Calculated properties

- Fe7PtPd6 (space group P4/mmm), +0.75% biaxial strain in the (001) plane: SevenNet-l3i5 (machine-learned potential) volume 14.2 Å³ per atom
- monoclinic Ga2S3 (space group Cc): PET-OMAD-S (machine-learned potential) volume 21.2 Å³ per atom [experiment: volume = 21.34 Å³/atom (294 K, diffraction)]
- ordered Zr0.5Ti0.5N (space group C2/m): PET-OMat-S (machine-learned potential) volume 10.9 Å³ per atom
- ordered In0.5Ga0.5Se (space group P-6m2): MACE-MPA-0+D3(BJ) (machine-learned potential) volume 27.0 Å³ per atom
- InGaAl2N4 (space group P3m1), +1% biaxial strain in the (11-20) plane: SevenNet-0 (machine-learned potential) volume 12.4 Å³ per atom
- W2CO (space group P-6m2), at 15 GPa: DFT-PBEsol volume 10.2 Å³ per atom
- AuAsP2Se7 (space group C2): DFT-PBEsol volume 26.5 Å³ per atom
- Y3TlZnP4 (space group P-43m), -0.8% (001) biaxial strain: DFT-PBE volume 30.1 Å³ per atom
- HfSe (space group P-6m2): SevenNet-0 (machine-learned potential) volume 19.6 Å³ per atom
- BaGd2PdO5 (space group P4/mbm): PBE+U volume 14.6 Å³ per atom [experiment: volume = 14.25 Å³/atom (diffraction)]
- ordered Mg0.2Zn0.8S (space group R3m), under 8 GPa: BLYP volume 19.8 Å³ per atom
- CdZn3S2Se2 (space group Cmm2), +1.6% biaxial strain in the (100) plane: SevenNet-0+D3(BJ) (machine-learned potential) volume 22.8 Å³ per atom
- NiCoIn (space group P63/mmc), under 16 GPa: DFT-PBE volume 12.8 Å³ per atom
- ordered MgS0.5Se0.5 (space group P3m1): PBEsol+U volume 24.3 Å³ per atom
- graphite (C) (space group P63/mmc): DFT (LDA) volume 8.5 Å³ per atom [experiment: volume = 8.82 Å³/atom (diffraction)]
- rutile HfO2 (space group P42/mnm), under 9 GPa: PET-OMat-S (machine-learned potential) volume 12.2 Å³ per atom [experiment: HfO2 (P21/c) at ambient pressure: volume = 11.53 Å³/atom (diffraction)]
- ZrSiO4 (space group F222): DFT-PBE volume 19.3 Å³ per atom [experiment: ZrSiO4 (I41/amd): volume = 10.88 Å³/atom (diffraction)]
- Hg2Zn2S3Se (space group P3m1): AM05+U volume 22.8 Å³ per atom
- InAsAl2P4 (space group P3m1): DFT (LDA) volume 21.5 Å³ per atom
- NaLiCu2Se2 (space group Immm), +2% (001) biaxial strain: PET-OMat-S+D3(BJ) (machine-learned potential) volume 24.0 Å³ per atom
- Cr2VWMn4 (space group R-3m), +0.75% biaxial strain in the (0001) plane: DFT-PBEsol volume 11.6 Å³ per atom
- Cd4HgSe2Te3 (space group Imm2), +1% (100) biaxial strain: DFT-PBE volume 34.5 Å³ per atom
- ordered WS0.75Se1.25 (space group P3m1), +1.5% strain applied along the [0001] axis: r2SCAN+D3(BJ) volume 19.8 Å³ per atom
- Co2Ir (space group I4/mmm): PW91 volume 12.2 Å³ per atom
- PbSi7C8 (space group P3m1), at 4 GPa: GFN1-xTB (tight binding) volume 11.7 Å³ per atom
- YTaO4 (space group P21): PET-MAD-S 1.6+D3(BJ) (machine-learned potential) volume 11.8 Å³ per atom [experiment: YTaO4 (P2/c): volume = 12.21 Å³/atom (diffraction)]
- FeCoPdNi (space group Pmmm): EAM (force field) volume 12.3 Å³ per atom
- MnCo (space group Pm-3m), -1.5% (111) biaxial strain: SCAN volume 11.2 Å³ per atom
- MgZn2O3 (space group Cm), +0.75% (001) biaxial strain: rigid-ion Morse (force field) volume 11.8 Å³ per atom
- AlCu (space group P-6m2), +0.8% (0001) biaxial strain: vdW-DF2 volume 14.7 Å³ per atom [experiment: unstrained AlCu (C2/m): volume = 14.03 Å³/atom (diffraction)]
- AlBBi2 (space group R3m), under 3 GPa: DFT-PBEsol volume 24.8 Å³ per atom
- Pt2In3Al (space group Cmmm): DFT-PBEsol volume 20.5 Å³ per atom